Simulation summary

Crystal	Symmetry	experiment	Theory	Remark	Result
trigonal InNTiZr	P$\bar{3}$m1	-	Boltzmann equation in the hybrid HSE06	without scattering by electrons; metallic, and in good metals electrons carry most of the heat; the lattice part leaves out scattering by electrons, so may be too high	anisotropy factor κ$_{lat}$(max)/κ$_{lat}$(min) at T = 300 K from the BTE with the HSE06 hybrid functional 2.92; lowest directional lattice thermal conductivity at 300 K from the Boltzmann transport equation with HSE06 6.74 W/m-K; orientation-averaged phonon thermal conductivity at 300 K calculated with the HSE06 hybrid functional 15.4 W/m-K
TeZn	-	highest zone-centre phonon = 177 cm⁻¹ (zinc blende, single crystal, 300 K, off-resonance Raman)	r2SCAN	without LO-TO splitting	highest Γ-point phonon frequency 176 cm-1